MnFe6Si (Cmmm), (112) surface | r2SCAN | surface energy: 2.5 J/m²
Al$_{2}$ZnV (I4/mmm, tetragonal) | r2SCAN | volume: 15 Å³ per atom
monoclinic NaSbS2 (C2/c) | HSE06, on the structure from r²SCAN+rVV10, of the electrons alone, at long wavelengths | birefringence in HSE06: 0.532 | refractive index in HSE06: 2.638
Ta6Nb5 (C2/m) | r²SCAN+rVV10, for the best-conducting or the mean polarisation (remark: above a zero of ε1 at 2.12 eV that is too damped to count) | energy of the lowest plasmon for the best-conducting or the mean polarisation: 21.75 eV
ZnLiKO$_{2}$ (C2/m, monoclinic) | r2SCAN | lattice thermal conductivity in its best direction at 300 K by the Boltzmann equation in r2SCAN: 6.23 W/(m K)
211 MAX phase AlTi$_{2}$C, (10-10) slab | r2SCAN | surface energy: 2.1 J/m²
Sn$_{2}$Ba (P-3m1, trigonal) | r2SCAN | volume: 36 Å³ per atom [lab value: volume 34.65 Å³/atom (293 K, diffraction)]
CoCu$_{2}$SiO$_{5}$ (P2$_{1}$, monoclinic) | r²SCAN+U | bulk modulus: 126 GPa
diamond cubic Si (Fd-3m) | HSE06+D3 | net magnetic moment: 0.0 μB per atom
Cu2CoSnS4 (I-42m) | r2SCAN | volume: 19 Å³ per atom [lab value: volume 19.63 Å³/atom (diffraction)]
ZnCu$_{2}$SiTeSe$_{3}$ (Cm, monoclinic) | HSE06 | highest vibration at Γ, without the longitudinal shift, in HSE06: 408 cm⁻¹ | strength of the strongest infrared line in HSE06: 325 km/mol per formula unit | strength per volume of all the infrared lines in HSE06: 7.77 km/mol per Å³ | share of the strongest infrared line in the strength of all, in HSE06: 23 %
Zn$_{7}$MgO$_{8}$ (P3m1, trigonal) | r2SCAN | density: 5.36 g/cm³ | energy above competing phases: 12 meV/atom | cohesive energy: 3.96 eV/atom
V$_{2}$CeCaO$_{8}$ (I-4m2, tetragonal) | r²SCAN+rVV10 | volume: 14 Å³ per atom
CuCd2GaS4 (I-42m) | HSE06 | highest vibration at Γ, without the longitudinal shift, in HSE06: 335 cm⁻¹ | strength of the strongest infrared line in HSE06: 663 km/mol per formula unit | strength per volume of all the infrared lines in HSE06: 12.17 km/mol per Å³ | share of the strongest infrared line in the strength of all, in HSE06: 31 % | frequency of the strongest infrared line in HSE06: 256 cm⁻¹
Mg$_{2}$BaS$_{3}$ (Immm, orthorhombic) | HSE06 | computed least direct gap: 3.31 eV | computed band gap with spin-orbit coupling: 2.92 eV | density: 3.39 g/cm³ | energy above competing phases: 25 meV/atom
N2Sc3Tl (P6_3/mmc, No. 194) | r2SCAN | density: 6.68 g/cm³ | energy above competing phases: 4 meV/atom | cohesive energy: 5.55 eV/atom | states at Fermi level: 0.31 per eV per atom